Simulation summary

Formula & Symmetry & Case & experiment & Functional & Remark & Result \\
\hline
tetragonal HgI & No. 139 & - & highest zone-centre phonon = 194 cm⁻¹ (Raman and infrared spectroscopy) & HSE06+D3(BJ) & without LO-TO splitting & maximum zone-center phonon frequency (no LO-TO splitting) 217 cm⁻¹ \\
tetragonal TiSiC$_2$ & No. 115 & at 4.5 GPa & - & LDA & - & computed electronic band gap 0.3 eV \\
tetragonal MgCdSi$_2$P$_4$ & No. 82 & -1.2% biaxial strain in the (001) plane & - & r2SCAN & - & E$_{strained}$ − E$_{unstrained}$ 1.896 meV per atom; average of the two in-plane principal stresses (tension taken as positive) -1.220 GPa \\
Al6PAs5 & C222 & - & - & PBEsol & - & total (electronic + ionic) dielectric constant 11 \\
cubic AlP & - & - & formation enthalpy = -167 kJ/mol (zinc blende, 298 K) & RPA@r2SCAN & - & formation energy per atom -0.8 eV atom⁻¹ \\
tetragonal CuSiP$_2$ & No. 122 & - & - & r2SCAN & - & theoretical density 3.597 g/cm3; mean NN distance 2.256 Å; cell parameter a 5.259 Å; lattice parameter c 10.26 Å; mean distance d$_{avg}$ of the 4 nearest atoms from the Si site 2.262 Å \\
RuRh4Al5 & P4/mmm & - & - & HSE12 & - & density of electronic states g(E) within roughly 0.2 eV on either side of the Fermi level 0.133 states/eV per atom \\
orthorhombic B$_3$AlP$_3$As & No. 38 & - & - & SevenNet-0 (machine-learned potential) & - & isotropic shear modulus μ (Hill approximation) 37.05 GPa; VRH-averaged elastic modulus E 99.78 GPa; polycrystalline Poisson's ratio ν (Hill average) 0.346; hardness (Vickers, empirical estimate) 5.595 GPa; v$_L$ (polycrystal) 6.782 km s⁻¹; polycrystalline shear wave velocity 3.287 km s⁻¹ \\
rhombohedral Ga$_4$BAs$_5$ & No. 160 & +0.5% uniaxial strain along [11-20] & - & PBEsol & - & E$_{strained}$ − E$_{unstrained}$ 0.161 meV per atom; axial stress under uniaxial loading (tensile positive) 0.513 GPa \\
trigonal Rb$_6$OPo$_2$ & No. 164 & - & - & PBEsol & without LO-TO splitting & maximum zone-center phonon frequency (no LO-TO splitting) 251 cm⁻¹ \\
cubic OsPdP & No. 216 & - & - & r2SCAN-L & - & density of electronic states g(E) within roughly 0.2 eV on either side of the Fermi level 0.393 states/eV per atom; ⟨v$_F$⟩ 7.731 10⁵ m/s \\
monoclinic Ti$_2$Mo$_2$C$_3$ & No. 12 & on the lattice of Ti2Cr2C3 & - & PBEsol & without LO-TO splitting & maximum zone-center phonon frequency (no LO-TO splitting) 1025 cm⁻¹ \\
tetragonal Ca$_2$AgCd & No. 123 & - & - & HSE06 & - & softest optical mode frequency at q = 0 (negative if unstable) 32.26 cm⁻¹ \\
cubic Fr$_2$AgAsCl$_6$ & No. 225 & -1.2% biaxial strain in the (001) plane & - & r2SCAN+rVV10 & - & E$_{strained}$ − E$_{unstrained}$ 1.597 meV per atom; average of the two in-plane principal stresses (tension taken as positive) -0.782 GPa \\
rhombohedral Si$_2$Br & No. 166 & - & - & DD-r2SCANH & - & computed electronic band gap 1.9 eV \\
RbKBaSrI6 & R3 & - & - & PET-OMAD-S+D3(BJ) (machine-learned potential) & - & formation energy per atom -1.9 eV atom⁻¹ \\